Simulation summary

Compound  Symmetry  Case  Functional  Remark  Result  experimental value
cubic WMnFe₄  F-43m  -  TPSS  -  D(E) averaged from about 0.4 eV below to about 0.4 eV above EF 0.982 states/eV per atom; spin polarization around the Fermi energy -24.96 %; maximum spin magnetic moment on a single atom 3.266 μB  -
Pd3Sn  I4/mmm  -  SevenNet-l3i5 (machine-learned potential)  -  E_f -0.5 eV atom⁻¹  -
monoclinic Ge₂SnClF₇  Cm  -  vdW-DF-cx  doubtful  hole eff. mass (directional harmonic avg.) 3.342 m0  -
TiFeSi  P-62m  Al substituting for Si (next to 3 Fe and 6 Ti), 1 in 9  PBEsol+DMFT  -  largest long-lived d-shell local moment in the paramagnetic state 0.757 μB; largest instantaneous d-shell moment m_inst 1.824 μB  -
tetragonal ordered CoGa₀.₈Al₀.₂  P4/mmm  (110) slab, thickness t = 8.0 Å  DFT-r2SCAN  -  calculated band gap 0.0 eV  -
monoclinic HfTaCrN₃  C2/m  -  MACE-MPA-0 (machine-learned potential)  -  E_f -1.1 eV atom⁻¹  -
rhombohedral BaRhCu₂  R3m  (11-20) slab, thickness t = 4.3 Å  DFT-PBEsol  -  calculated band gap 0.0 eV  -
NaHgPS4  I-4  (100) surface, 12.7 Å film  DFT (LDA)  doubtful: it includes the strain energy of another functional's geometry  E_surf 0.2 J m-2  -
tetragonal GaSnBi  I4mm  (110) slab, thickness t = 12.2 Å  DFT-r2SCAN  -  work function Φ 4.1 eV  -
cubic Ti₁₂Zn₂AlGa  Fm-3  -  SevenNet-0 (machine-learned potential)  -  speed of sound (shear waves, polycrystal) 1.884 km s⁻¹; Debye temperature from elastic wave velocities 251.2 K  -
rhombohedral cuprous nitrate  R-3c  copper-site silver, substituted fraction x = 1/8  DFT-HSE06  -  calculated largest Eg near the Fermi energy 1.590 eV; calculated gap between the highest occupied and lowest unoccupied levels 1.590 eV  -
trigonal ZrNbAlC  P-3m1  aluminum-site silicon, substituted fraction x = 1/8  DFT-r2SCAN  -  substitutional energy -0.2 eV  -
orthorhombic Ta₅W  Cmmm  -  DFT-r2SCAN  -  lattice parameter a 4.635 angstrom; cell parameter along the b axis 13.99 angstrom; length of lattice vector c 3.265 angstrom  -
AgAlSe2  P42/m  Si substituting for Al, 1 in 8  DFT-HSE06  -  calculated largest Eg near the Fermi energy 2.148 eV; calculated gap between the highest occupied and lowest unoccupied levels 0.736 eV; cell spin magnetic moment 1 μB; maximum spin magnetic moment on a single atom 0.185 μB  undoped AgAlSe2 (I-42d): band gap = 2.5 eV
monoclinic Na₅InS₄  P2₁/m  neutral interstitial sulfur, supercell of 40 atoms  DFT-r2SCAN  -  largest atomic shift in the host crystal 1.117 angstrom  -
CaPtP  P-6m2  -  optB86b-vdW  -  D(E) averaged from about 0.2 eV below to about 0.2 eV above EF 0.401 states/eV per atom; Fermi-surface average of vF 6.888 10⁵ m/s  -
rhombohedral BiSbTe₃  R3m  atomically thin sheet, layer number N = 1  DFT-HSE06  -  calculated band gap 1.2 eV  -
Hf2ZrCN2  Immm  -  DFT-HSE06  -  D(E) averaged from about 0.2 eV below to about 0.2 eV above EF 0.223 states/eV per atom  -
hexagonal CaHg₂  P6/mmm  (11-20) slab, thickness t = 9.8 Å  r²SCAN+D3(BJ)-ATM+SOC  -  E_surf 1.0 J m-2  -
monoclinic Sn₃Ge₄SeTe₆  Cm  neutral germanium-site vacancy (site 1 of 4), supercell of 42 atoms  DFT-PBEsol  -  average displacement of first-nearest-neighbor atoms away from the defect site 0.006 angstrom; largest atomic shift in the host crystal 0.167 angstrom  -
orthorhombic ordered Ge₀.₅Si₀.₅C  Ama2  (100) slab, thickness t = 5.3 Å  DFT-PBEsol  -  ionization potential (IP) 4.9 eV  -
monoclinic Hf₂Se₃  C2/c  (010) slab, thickness t = 16.7 Å  PET-OMat-S (machine-learned potential)  -  E_surf 0.5 J m-2  -
BaPd2Al5  Immm  (100) surface, 10.4 Å film  MACE-MPA-0 (machine-learned potential)  -  E_surf 0.9 J m-2  -
cubic neptunium monotelluride  Pm-3m  (110) slab, thickness t = 15.7 Å  DFT-PBEsol  -  D(E) averaged from about 0.2 eV below to about 0.2 eV above EF 3.359 states/eV per atom; spin polarization around the Fermi energy 92.61 %; maximum spin magnetic moment on a single atom 4.164 μB  -